{"compound": "SnAl₂O₅", "space_group": "#63", "method": "GW (G₀W₀@r2SCAN)", "calculated least direct gap [eV]": 6.37, "quasiparticle weight at valence top": 0.79, "quasiparticle weight at conduction bottom": 0.85, "calculated band gap with spin-orbit coupling [eV]": 6.20, "calculated least direct gap with spin-orbit coupling [eV]": 6.37}
{"compound": "SmNd₂K₃Se₆", "space_group": "#12", "method": "hybrid DFT (HSE06)", "remark": "4f levels left out", "calculated least direct gap [eV]": 3.07}
{"compound": "magnesium telluride (MgTe)", "space_group": "#166", "method": "hybrid DFT (HSE06)", "calculated least direct gap [eV]": 2.96, "calculated band gap with spin-orbit coupling [eV]": 2.67, "calculated least direct gap with spin-orbit coupling [eV]": 2.80, "measured": "MgTe (F-43m): band gap 3.5 eV (quoted in the Experimental column of Table 1), band gap 3.67 eV (2 K)"}
{"compound": "TaBa₂TlO₆", "space_group": "#87", "method": "hybrid DFT (HSE06)", "calculated least direct gap [eV]": 3.99, "calculated band gap with spin-orbit coupling [eV]": 3.70, "calculated least direct gap with spin-orbit coupling [eV]": 4.00}
{"compound": "K₂Mn₃(SO₄)₃(OH)₂·2H₂O", "space_group": "#36", "method": "hybrid DFT (HSE06)", "calculated least direct gap [eV]": 5.09}
{"compound": "C₁₃H₁₆N₂O₄", "space_group": "#2", "method": "hybrid DFT (HSE06)", "calculated least direct gap [eV]": 2.68, "calculated band gap with spin-orbit coupling [eV]": 2.68}
{"compound": "UPdPbO₆", "space_group": "#163", "method": "hybrid DFT (HSE06)", "calculated least direct gap [eV]": 2.42, "calculated band gap with spin-orbit coupling [eV]": 2.33, "calculated least direct gap with spin-orbit coupling [eV]": 2.35}
{"compound": "C18H17N3", "space_group": "P-1", "method": "hybrid DFT (HSE06)", "calculated least direct gap [eV]": 2.33, "calculated band gap with spin-orbit coupling [eV]": 2.31}
{"compound": "SnGaLiF₆", "space_group": "#149", "method": "hybrid DFT (HSE06)", "calculated least direct gap [eV]": 5.42, "calculated band gap with spin-orbit coupling [eV]": 5.16, "calculated least direct gap with spin-orbit coupling [eV]": 5.24}
{"compound": "ZnKRb₂Br₅", "space_group": "#140", "method": "hybrid DFT (HSE06)", "calculated least direct gap [eV]": 4.92, "calculated band gap with spin-orbit coupling [eV]": 4.74}
{"compound": "SnSrS₃", "space_group": "#62", "method": "hybrid DFT (HSE06)", "calculated least direct gap [eV]": 1.92, "calculated band gap with spin-orbit coupling [eV]": 1.61, "calculated least direct gap with spin-orbit coupling [eV]": 1.92}
{"compound": "FeGeSe", "space_group": "#14", "method": "hybrid DFT (HSE06)", "calculated least direct gap [eV]": 1.52, "calculated band gap with spin-orbit coupling [eV]": 1.35}
{"compound": "aluminum phosphate (AlPO₄)", "space_group": "#4", "method": "hybrid DFT (HSE06)", "calculated least direct gap [eV]": 7.44, "calculated band gap with spin-orbit coupling [eV]": 7.44, "measured": "AlPO4 (phase not stated): optical gap 8.1 eV"}
{"compound": "KAu(N3)4", "space_group": "C2/c", "method": "hybrid DFT (HSE06)", "calculated least direct gap [eV]": 2.70, "calculated band gap with spin-orbit coupling [eV]": 2.65, "calculated least direct gap with spin-orbit coupling [eV]": 2.73}
{"compound": "IrPS", "space_group": "#29", "method": "hybrid DFT (HSE06)", "calculated least direct gap [eV]": 3.33, "calculated band gap with spin-orbit coupling [eV]": 2.46, "calculated least direct gap with spin-orbit coupling [eV]": 3.18}
{"compound": "PuFrO₄", "space_group": "#123", "method": "r2SCAN+U", "calculated least direct gap [eV]": 1.21, "calculated band gap with spin-orbit coupling [eV]": 0.49}
{"compound": "Ba₆As₃P", "space_group": "#14", "method": "r2SCAN+rVV10", "calculated least direct gap [eV]": 0.96}
{"compound": "C₁₃H₁₉NO₇", "space_group": "#4", "method": "hybrid DFT (HSE06)", "calculated least direct gap [eV]": 4.65, "calculated band gap with spin-orbit coupling [eV]": 4.65}
{"compound": "RuHg₃O₂F₆", "space_group": "#164", "method": "hybrid DFT (HSE06)", "calculated least direct gap [eV]": 2.48}
{"compound": "CuVP₂O₈", "space_group": "#11", "method": "hybrid DFT (HSE06)", "calculated least direct gap [eV]": 2.74}
{"compound": "RbNa2AsS4", "space_group": "I-42m", "method": "hybrid DFT (HSE06)", "calculated least direct gap [eV]": 3.21, "calculated band gap with spin-orbit coupling [eV]": 3.20}
{"compound": "PmK₃Sb₂Te₆", "space_group": "#12", "method": "hybrid DFT (HSE06)", "remark": "4f levels left out", "calculated least direct gap [eV]": 2.13, "calculated band gap with spin-orbit coupling [eV]": 1.81, "calculated least direct gap with spin-orbit coupling [eV]": 2.01}
{"compound": "HgCu₂GeTe₂Se₂", "space_group": "#42", "method": "hybrid DFT (HSE06)", "calculated least direct gap [eV]": 0.34, "calculated band gap with spin-orbit coupling [eV]": 0.12, "calculated least direct gap with spin-orbit coupling [eV]": 0.21}
{"compound": "PuGd₂O₆", "space_group": "#71", "method": "DFT (r2SCAN)", "calculated least direct gap [eV]": 0.45, "calculated band gap with spin-orbit coupling [eV]": 0.23}